{"compound": "w-BAs", "method": "GGA-PBE", "atomic volume [Å3/atom]": 13.9, "measured": "BAs (F-43m): volume = 13.63 Å³/atom (diffraction)"}
{"compound": "SrCaRu2O6", "space_group": "I-42m", "method": "MACE-MPA-0 (machine-learned potential)", "atomic volume [Å3/atom]": 12.2}
{"compound": "Na3As", "space_group": "Fm-3m, No. 225", "system": "-1.5% axial strain in the [110] direction", "method": "PBE+D3", "atomic volume [Å3/atom]": 21.7, "measured": "unstrained Na3As (P63/mmc): volume = 25.17 Å³/atom (diffraction)"}
{"compound": "Fe5ZnO8", "space_group": "F-43m, No. 216", "system": "+2.4% axial strain in the [110] direction", "method": "PET-OMat-S (machine-learned potential)", "atomic volume [Å3/atom]": 11.4}
{"compound": "Rb2LiV3F12", "space_group": "R-3m", "method": "PBE+U", "atomic volume [Å3/atom]": 16.1}
{"compound": "ZrNbN2", "space_group": "I4_1/amd, No. 141", "method": "DFT-LDA", "atomic volume [Å3/atom]": 11.0}
{"compound": "K3MoF6", "space_group": "Fm-3m, No. 225", "method": "GGA-PBEsol", "atomic volume [Å3/atom]": 18.1}
{"compound": "wurtzite SiGe", "space_group": "P6_3mc, No. 186", "method": "PW91", "atomic volume [Å3/atom]": 22.0}